First-principles data

Q: What does r2SCAN meta-GGA give for CuAu-ordered GaAlN2 in P-4m2?
A: The calculated E_g (direct) is 3.356 eV.

Q: What does LAK give for Pb2HfZrO6 in P4/mmm?
A: The calculated E_g (direct) is 3.119 eV.

Q: What does TASK give for K2CuSb in Cmcm (+1% (001) biaxial strain)?
A: The calculated E_g (direct) is 1.958 eV.

Q: What does GW (G0W0 from LDA) give for tetragonal perovskite barium titanium oxide (+0.5% uniaxial strain parallel to [001])?
A: The calculated E_g (direct) is 3.971 eV.
As measured, unstrained BaTiO3 (P4mm) has a smallest direct gap of 3.05 eV (298 K, optical absorption).

Task: estimate the r2SCAN meta-GGA result for LaYAl2O6 in I-42m.
Answer: calculated E_g (direct) 4.177 eV

Task: estimate the HSE06@PBE result for Tl2ZnI4 in P2_1.
Answer: calculated E_g (direct) 3.702 eV

Q: What does r2SCAN meta-GGA give for a two-dimensional structure of HfTiS2Se2?
A: The calculated E_g (direct) is 0.429 eV.

Task: estimate the PBE0@PBE result for SnSiO4 in R-3m.
Answer: calculated E_g (direct) 4.268 eV

Q: What does HSE06@PBE give for a two-dimensional structure of In2GaSe2S (uniaxial ε = -0.75% along the shortest lattice translation)?
A: The calculated E_g (direct) is 2.437 eV.

Q: What does rSCAN give for LiAgGa2S4 in I-42m (+1.2% (001) biaxial strain)?
A: The calculated E_g (direct) is 1.846 eV.

Task: estimate the HSE06@PBE result for rocksalt caesium fluoride.
Answer: calculated E_g (direct) 7.698 eV

Task: estimate the r²SCAN+D3(BJ) result for ZrS3 (zirconium trisulphide) in P2_1/m.
Answer: calculated E_g (direct) 1.553 eV
In experiments on it, the smallest direct gap is 2.57 eV (ZrSe3 type, single crystal, E perpendicular to b, optical absorption).

Task: estimate the optB88-vdW result for CdZn3O4 in R3m (-1.5% (0001) biaxial strain).
Answer: calculated E_g (direct) 0.213 eV
Measurements on CdZn3O4 (alloy, P63mc) find a band gap of 2.46 eV (film, near-band-edge luminescence).

Task: estimate the vdW-DF-C09 result for Ga3Al2BN6 in P3m1.
Answer: calculated E_g (direct) 2.697 eV

Q: What does HSE06 hybrid DFT give for Ca2ZrTiO6 in P4/mmm?
A: The calculated E_g (direct) is 4.087 eV.

Task: estimate the GW (G0W0 from PBE) result for SnGeSi6 in R3m.
Answer: calculated E_g (direct) 0.586 eV

Q: What does HSEsol give for HgCdSe2 in P3m1 (constrained to the HgMgSe2 lattice)?
A: The calculated E_g (direct) is 0.580 eV.

Task: estimate the HSE06@PBE result for W2MoO9 in P-3m1 (+0.8% uniaxial strain along [0001]).
Answer: calculated E_g (direct) 2.147 eV

Task: estimate the GW (G0W0 from PBE) result for BaSrTi2O6 (BST 50/50) in P4/mmm.
Answer: calculated E_g (direct) 3.337 eV
In the lab, BaSrTi2O6 (alloy, Pm-3m) shows a smallest direct gap of 3.96 eV (film, optical transmittance).

Task: estimate the DFT-LDA result for Al4As3Sb in Pmm2.
Answer: calculated E_g (direct) 0.959 eV

Task: estimate the GLLB-SC result for ZrTiO4 in I-4m2 (on the lattice of HfZrO4).
Answer: calculated E_g (direct) 4.343 eV
Experiment gives unstrained ZrTiO4 (alloy, Pbcn) a band gap of 3.65 eV (diffuse reflectance at room temperature).

Task: estimate the r²SCAN+D4 result for Bi3InS3Se3 in R3m (+1% (001) biaxial strain).
Answer: calculated E_g (direct) 0.661 eV

Task: estimate the PBE0@PBE result for KZnLaH6 in P3m1 ([0001], [1-100] shear strain component = +3%).
Answer: calculated E_g (direct) 3.798 eV

Q: What does DFT-LDA give for Ge4SSe3 in Pmm2?
A: The calculated E_g (direct) is 0.620 eV.